Within DD-RSH-CAM, β-silicon nitride is found to have a computed smallest direct gap of 7.240 eV. Experiment gives Si3N4 (cubic spinel, Fd-3m) a band gap of 4.8 eV (powder, soft X-ray absorption and emission spectroscopy).
Within r²SCAN, Al4In2P3As3 (space group P3m1) ((0001) biaxial strain, ε = +2%) is found to have a lowest optical phonon at the zone centre (negative if imaginary) of 38.51 cm⁻¹.
Nb2W2Ge3Si5 (space group P4mm) was studied in HSE, where its formation energy equals -0.30 eV/atom.
Within mBEEF, TlInBi2S4 (space group R-3m) (2 + 2 superlattice) is found to have a computed band gap of 0.44 eV.
Al5N2Sb2P (space group Cm) was studied in MACE-MPA-0 (machine-learned potential) (remark: doubtful: it relaxed to a cell whose proportions differ from the given one's by over 8%), where its elastic Debye temperature equals 365.8 K.
Within vdW-DF-cx, tin diselenide (space group R-3m) (remark: doubtful: the gap is so narrow that the bands may be crossed or inverted) is found to have a computed band gap of 0.10 eV. Measurements on SnSe2 (phase not stated) find a band gap of 1.0 eV (single crystal, indirect).
skippenite (Bi2Se2Te) (space group R-3m) (at 3 GPa) was studied in PET-MAD-S 1.6+D3(BJ) (machine-learned potential), where its volume equals 28.6 Å³/atom. Experimentally, Bi2Se2Te (R-3m) at ambient pressure has a volume of 29.43 Å³/atom (diffraction).
Within rMGGAC, KRbS (space group P4/nmm) is found to have an electron effective mass of 0.36 m_e.